Calculated properties

r²SCAN+rVV10 gives tetragonal Ag$_5$TeSe$_2$ [I4/mmm] a volume per atom of 20.6 Å³/atom.
r²SCAN+rVV10 gives rhombohedral Ag$_3$Sc$_3$ZrTe$_8$ [R$\bar{3}$m] a volume per atom of 27.9 Å³/atom.
r2SCAN meta-GGA predicts that hexagonal CaPdP [P$\bar{6}$m2] has a volume per atom of 19.9 Å³/atom.
r2SCAN meta-GGA predicts that monoclinic Ba$_4$LuPt$_3$O$_{12}$ [C2/m] has a volume per atom of 14.9 Å³/atom.
r2SCAN meta-GGA gives orthorhombic Ba$_4$Ag$_3$Al [Pmm2] a volume per atom of 36.9 Å³/atom.
r²SCAN+rVV10 gives rhombohedral NbSeF$_9$ [R3] a volume per atom of 14.7 Å³/atom. Experiment gives it a volume of 16.45 Å³/atom (diffraction).
r²SCAN+U gives orthorhombic TlNiPdF$_5$ [Imma] a volume per atom of 15.0 Å³/atom.
r²SCAN+rVV10 predicts that monoclinic K$_2$MnZr$_2$S$_6$ [C2/m] has a volume per atom of 24.4 Å³/atom.
r2SCAN meta-GGA gives tetragonal NbPd$_4$Al$_5$ [P4/mmm] a volume per atom of 14.7 Å³/atom.
r2SCAN meta-GGA gives Li2RhAl [F-43m] a volume per atom of 13.2 Å³/atom. In experiments on Li2RhAl (F-43m), the volume is 13.57 Å³/atom (diffraction).
r2SCAN meta-GGA predicts that orthorhombic Ba$_2$Pd$_3$As$_3$ [Immm] has a volume per atom of 22.8 Å³/atom.
r2SCAN meta-GGA gives trigonal SrCa$_2$FeH$_8$ [P$\bar{3}$m1] a volume per atom of 11.5 Å³/atom.
r²SCAN+rVV10 predicts that Cs2HgPdCl6 [I4/mmm] has a volume per atom of 28.9 Å³/atom. Experimentally, it has a volume of 30.03 Å³/atom (diffraction).
r2SCAN meta-GGA gives cubic AgInGa [F$\bar{4}$3m] a volume per atom of 21.9 Å³/atom.
r2SCAN meta-GGA predicts that hexagonal YScAl [P$\bar{6}$2m] has a volume per atom of 25.0 Å³/atom.
r2SCAN meta-GGA predicts that monoclinic Zr$_2$Pd$_2$Ga$_3$ [C2/m] has a volume per atom of 17.0 Å³/atom.